Calculated properties

## Cd2Sn2Sb3P in C2
HSEsol results
calculated least direct gap: 0.38 eV
calculated band gap with spin-orbit coupling: 0.23 eV
density: 5.72 g/cm³
energy above competing phases: 18 meV/atom

## Ti₃Ga₃C in Fd3̄m, #227
DFT-r2SCAN results
phonon-limited resistivity at 300 K along the best direction in r2SCAN, with any correction for spin-orbit coupling: 120.62 μΩ cm

## HfGe in Pnma, #62
DFT-r2SCAN results
volume: 18.1 Å³/atom

## SrGeSe₂ in Pmc2₁, #26
r²SCAN+rVV10 results
bulk modulus: 43 GPa

## Mg2Ni2Ta2O9 in P-3c1
r²SCAN+U results
remark: without scattering by spins
lattice thermal conductivity along a at 300 K by the Boltzmann equation in r2SCAN+U: 7.94 W/(m K)
lattice thermal conductivity along b at 300 K by the Boltzmann equation in r2SCAN+U: 7.94 W/(m K)
lattice thermal conductivity along c at 300 K by the Boltzmann equation in r2SCAN+U: 8.54 W/(m K)
lattice thermal conductivity in its best direction at 300 K by the Boltzmann equation in r2SCAN+U: 8.54 W/(m K)
mean lattice thermal conductivity with one isotope of each element at 300 K by the Boltzmann equation in r2SCAN+U: 8.20 W/(m K)

## HfBeBi in P4/nmm, #129
r²SCAN+rVV10 results
spin polarisation of the current, negative for the minority spin: 0.00 %
root-mean-square Fermi velocity: 5.55 10⁵ m/s
lowest plasma frequency of any direction: 4.31 eV
resistivity times mean free path: 14.7 10⁻¹⁶ Ω m²
resistivity times mean free path, along the best axis: 14.1 10⁻¹⁶ Ω m²
resistivity times mean free path, along the worst axis: 16.2 10⁻¹⁶ Ω m²

## CaNiIn2 in Cmcm
DFT-r2SCAN results
volume: 21.3 Å³/atom

## KNa₂Sb in Fm3̄m, #225
r²SCAN+rVV10 results
lattice thermal conductivity in its best direction at 300 K by the Boltzmann equation in r2SCAN: 1.49 W/(m K)

## BaSiN₂ in Cmce, #64
AMSET without the carriers' screening of phonons (r²SCAN's bands fitted to HSE06's, with spin-orbit coupling) results
mobility of holes at 600 K by AMSET: 3 cm²/(V s)
peak power factor with holes at 600 K by AMSET: 3.7 μW/(cm K²)
Seebeck coefficient with 10¹⁹ holes per cm³ at 600 K by AMSET: 444 μV/K
peak figure of merit with holes at 600 K for an assumed lattice: 0.19
mobility of holes at 600 K by AMSET along the second-best axis: 3 cm²/(V s)
rate at which polar phonons scatter holes in the pure crystal at 600 K: 493.9 per ps

## MgCrB₄ in Pbam, #55
DFT-PBEsol results
largest atomic moment: 0.72 μB
magnetisation: 0.00 T
size of the spin polarisation at Fermi level: 0.00 %
lead of parallel spins over the best other order: -20 meV per magnetic atom

## Li₂Ta₄O₁₁ in R3̄c, #167, gap: own, wavelength: 589, thickness: 500
r²SCAN with independent particles and r²SCANh's gap, at 589 nm results
refractive index at 589 nm, if that lies below the direct gap: 2.15
birefringence at 589 nm, if that lies below the direct gap: 0.077

## Rb₂SnO₂ in P1̄, #2
r²SCAN+rVV10 results
density: 4.47 g/cm³
energy above competing phases: -12 meV/atom
cohesive energy: 3.71 eV/atom

## YZr₂N₃ in P3̄m1, #164
DFT-r2SCAN results
bulk modulus: 231 GPa

## BaPd2Sn in Pnma, (201) surface
DFT-r2SCAN results
surface energy: 0.78 J/m2

## ordered In₀.₄Ga₀.₆ in R3̄m, #166
DFT-r2SCAN results
formation energy: 0.09 eV/atom

## Y₄AuTe₃ in Cmmm, #65, (201) slab
r²SCAN+rVV10 results
work function: 3.23 eV

## Ag₂GeTeS₂ in Imm2, #44
r²SCAN+rVV10 results
bulk modulus: 56 GPa

## MgIn₂N₂ in R3̄m, #166
AMSET without the carriers' screening of phonons (r²SCAN's bands fitted to HSE06's, with spin-orbit coupling) results
share of polar phonons in the pure crystal's scattering of holes at 300 K: 60 %
ratio of the best axis's peak power factor with holes at 300 K by AMSET to the worst axis's at that doping: 15.8
peak power factor with holes at 300 K by AMSET along the best axis: 61.6 μW/(cm K²)
conductivity with 10¹⁹ holes per cm³ at 300 K by AMSET: 89 S/cm
mobility with 10¹⁹ holes per cm³ at 300 K by AMSET: 56 cm²/(V s)

## Sc3Ni2Zn9 in Immm
r²SCAN, from the Fermi surface results
mean plasma frequency: 4.09 eV

## RbAu₃Cd₅ in Cmcm, #63
DFT-r2SCAN results
formation energy: -0.22 eV/atom

## CaV₃O₈ in C2/m, #12
r²SCAN+U results
remark: the crystal is unstable
energy given off in reacting with ice: 0.23 eV per molecule

## Cu₂ZnSnTe₃Se in P1, #1
DFT-r2SCAN results
density: 5.90 g/cm³
energy above competing phases: 36 meV/atom
cohesive energy: 3.05 eV/atom

## Ti₂NiB₂ in Cmmm, #65
r²SCAN+rVV10, from the optical spectrum results
plasma energy of the free electrons: 4.15 eV

## CaInO(BO3) in Pnma
DFT-r2SCAN results
bulk modulus: 122 GPa

## ordered LiTa₀.₇₅Nb₀.₂₅O₃ in R3, #146
DFT-r2SCAN results
lattice thermal conductivity in its best direction at 300 K by the Boltzmann equation in r2SCAN: 5.19 W/(m K)

## rock-salt YSe in Fm3̄m, #225
a learned potential, at 300 K with vibrations, on a structure that the potential relaxed and DFT didn't results
volume at 300 K with vibrations by a learned potential: 23.42 Å³ per atom
measured: volume = 23.19 Å³/atom (diffraction)

## BaMgGe in P4/nmm, #129
r²SCAN+rVV10 results
volume: 28.3 Å³/atom
measured: volume = 28.42 Å³/atom (diffraction)

## berndtite (SnS₂) in P3̄m1, #164
strained cells' levels (r²SCAN, without spin-orbit coupling) results
electrons' deformation potential: 2.4 eV

## Ga₇Te₁₀ in R32, #155
DD-r²SCANH with spin-orbit coupling results
calculated band gap: 1.58 eV

## Sr₆HfSe₈ in Fm3̄m, #225
an optimally tuned hybrid (PBE-based) results
tuned share of exact exchange at short range: 39.4 %
spread of the Wannier function that it's tuned on: 2.50 Å²

## Li₂Ba₆Zn in Fmmm, #69, (010) slab
DFT (LDA) results
surface energy: 0.36 J/m2

## ordered Mg₀.₂₅Hg₀.₂₅Zn₀.₅Se in I4̄2m, #121
AMSET without the carriers' screening of phonons (r²SCAN's bands fitted to HSE06's, with spin-orbit coupling) results
mobility of electrons at 900 K by AMSET: 59 cm²/(V s)
peak power factor with electrons at 900 K by AMSET: 3.9 μW/(cm K²)
Seebeck coefficient with 10¹⁹ electrons per cm³ at 900 K by AMSET: -207 μV/K
peak figure of merit with electrons at 900 K for an assumed lattice: 0.28
mobility of electrons at 900 K by AMSET along the second-best axis: 60 cm²/(V s)
rate at which polar phonons scatter electrons in the pure crystal at 900 K: 164.2 per ps